formula	symmetry	functional	r2SCAN-calculated gap in the absence of spin-orbit effects [eV]	lab value
Sr17Ge6N14	P-1	r2SCAN	0.34	-
C35H30BrFN4O4	P1	r2SCAN	2.45	-
YGaO3	R-3c	r2SCAN	4.94	-
C13H8F2N4S	C2/c	r2SCAN	1.49	-
C18H18N4O4	P-1	r2SCAN	2.43	-
Cs2Rb3KBr6	C2/m	r2SCAN	4.96	-
Na2TlAgBr6	R3	r2SCAN	0.74	-
Cs6CaF8	R-3	r2SCAN	6.18	-
SrAl2Ge2O8	P-3	r2SCAN	4.56	-
potassium barium phosphate	Pnma	r2SCAN	5.91	-
HfGeSe3	Pnma	r2SCAN	0.99	-
LiBaAuS2	P2/c	r2SCAN	2.05	-
K2CuBr5	I4mm	r2SCAN	0.41	-
RhGeTe	P21	r2SCAN	0.22	-
NaNbTe2	P63/mmc	r2SCAN	0.64	-
Ag4TiTe4	I-42m	r2SCAN	1.13	-
tantalum oxytrifluoride	P42/mnm	r2SCAN	4.57	-
Ag3(AsF6)Br2	C2/m	r2SCAN	2.01	-
K3Na2LiTeO6	Cc	r2SCAN	3.11	-
Y2SiO5	P21/c	r2SCAN	5.41	Y2SiO5 (C2/c): optical gap = 6.69 eV (8 K)
beta-gallium(II) sulfide	-	r2SCAN	1.91	band gap = 2.5 eV
YAgOTe	P4/nmm	r2SCAN	1.78	-
KTlMgF4	I4mm	r2SCAN	4.45	-
Ba4N2IBr	R-3m	r2SCAN	1.28	-